First-principles data

Compound & Symmetry & Theory & Result & experiment \\
\hline
c-sodium tetraselenophosphate & - & r²SCAN & slope of Eg versus pressure -95.9 meV/GPa; computed bandgap volume deformation potential αV 2.24 eV; computed derivative of the smallest direct gap with respect to ln V 2.24 eV; bulk modulus 23.3 GPa & - \\
moschelite (dimercury diiodide) & - & r²SCAN+rVV10 & slope of Eg versus pressure -300 meV/GPa; computed bandgap volume deformation potential αV 5.11 eV; computed derivative of the smallest direct gap with respect to ln V 2.02 eV; bulk modulus 17.0 GPa & bulk modulus = 19.79 GPa (tetragonal, 298 K, adiabatic, Hill average from single-crystal constants, ultrasonic pulse) \\
Cs2Ti2S9 & R3, No. 146 & r²SCAN+rVV10 & slope of Eg versus pressure -47.6 meV/GPa; computed bandgap volume deformation potential αV 0.85 eV; computed derivative of the smallest direct gap with respect to ln V 0.76 eV; bulk modulus 17.9 GPa & - \\
LaVN3 & P1, No. 1 & r²SCAN & slope of Eg versus pressure 23.3 meV/GPa; computed bandgap volume deformation potential αV -2.71 eV; bulk modulus 116 GPa & - \\
BaRhTaO6 & P312, No. 149 & r²SCAN & slope of Eg versus pressure -4.8 meV/GPa; computed bandgap volume deformation potential αV 0.42 eV; computed derivative of the smallest direct gap with respect to ln V 0.42 eV; logarithmic volume derivative of the magnetic moment 0.16; bulk modulus 88.8 GPa & - \\
lanthanum orthovanadate & I4_1/a, No. 88 & r²SCAN & slope of Eg versus pressure 4.9 meV/GPa; computed bandgap volume deformation potential αV -0.66 eV; computed derivative of the smallest direct gap with respect to ln V -1.13 eV; bulk modulus 135 GPa & LaVO4 (P21/c): bulk modulus = 99 GPa (equation of state) \\
K3MoO3(PO4) & C2/m, No. 12 & r²SCAN & slope of Eg versus pressure 38.1 meV/GPa; computed bandgap volume deformation potential αV -1.48 eV; computed derivative of the smallest direct gap with respect to ln V -1.75 eV; bulk modulus 38.8 GPa & - \\
C13H11ClO3 & P2_1, No. 4 & r²SCAN+rVV10 & slope of Eg versus pressure -91.5 meV/GPa; computed bandgap volume deformation potential αV 1.12 eV; computed derivative of the smallest direct gap with respect to ln V 0.52 eV; bulk modulus 12.2 GPa & - \\
KPbAs & P63mc & r²SCAN+rVV10 & slope of Eg versus pressure 39.1 meV/GPa; computed bandgap volume deformation potential αV -1.00 eV; computed derivative of the smallest direct gap with respect to ln V -0.68 eV; bulk modulus 25.4 GPa & - \\
K6CdO4 & P6_3mc, No. 186 & r²SCAN & slope of Eg versus pressure 88.6 meV/GPa; computed bandgap volume deformation potential αV -3.45 eV; computed derivative of the smallest direct gap with respect to ln V -3.55 eV; bulk modulus 38.9 GPa & - \\
EuHgSnS4 & Ama2, No. 40 & r²SCAN+rVV10 & slope of Eg versus pressure 33.0 meV/GPa; computed bandgap volume deformation potential αV -1.34 eV; computed derivative of the smallest direct gap with respect to ln V -1.34 eV; logarithmic volume derivative of the magnetic moment 0.05; bulk modulus 40.5 GPa & - \\
K2FeC4O4 & Fddd, No. 70 & r²SCAN & slope of Eg versus pressure -30.4 meV/GPa; computed bandgap volume deformation potential αV 0.67 eV; computed derivative of the smallest direct gap with respect to ln V 0.71 eV; bulk modulus 22.1 GPa & - \\
alpha-zinc metaphosphate & - & r²SCAN & slope of Eg versus pressure 53.1 meV/GPa; computed bandgap volume deformation potential αV -4.46 eV; computed derivative of the smallest direct gap with respect to ln V -3.91 eV; bulk modulus 84.0 GPa & - \\
double perovskite Ca2CoWO6 & - & r²SCAN+U & slope of Eg versus pressure -20.7 meV/GPa; computed bandgap volume deformation potential αV 3.22 eV; computed derivative of the smallest direct gap with respect to ln V 2.75 eV; logarithmic volume derivative of the magnetic moment 0.02; bulk modulus 156 GPa & - \\
K3BiS3 & P2_13, No. 198 & r²SCAN+rVV10 & slope of Eg versus pressure -8.4 meV/GPa; computed bandgap volume deformation potential αV 0.16 eV; computed derivative of the smallest direct gap with respect to ln V 0.15 eV; bulk modulus 19.1 GPa & - \\
AgCuTiS3 & P2_1/m, No. 11 & r²SCAN & slope of Eg versus pressure -50.1 meV/GPa; computed bandgap volume deformation potential αV 2.59 eV; computed derivative of the smallest direct gap with respect to ln V 2.59 eV; bulk modulus 51.7 GPa & - \\